Simulation summary

ordered InTe₀.₅Se₀.₅ in Cm, No. 8, sheet, 1 layer; r2SCAN+D3(BJ); cleaving energy 0.25 J m⁻²
Al2 Cu1 in P3̄m1, No. 164, Sn-for-Al substitution (SnAl), under +2% of biaxial strain in the (0001) plane ({111} on the underlying cubic axes), 1 in 18; LDA (remark: doubtful: it includes the strain energy of another functional's geometry); substitutional energy 0.56 eV
TiVSi2 in Immm, (100) surface, 3.4 Å film; PBEsol; electronic density of states near the Fermi level (within about 0.2 eV) 0.960 states/eV per atom
Se2 Zr1 in P6₃/mmc, No. 194, sheet, 3 layers; PBE+D3(BJ); calculated energy gap 0.15 eV [experimental value: Se2 Zr1 (P-3m1): band gap 1.1 eV (film, doped, 1 layer, 300 K, ARPES)]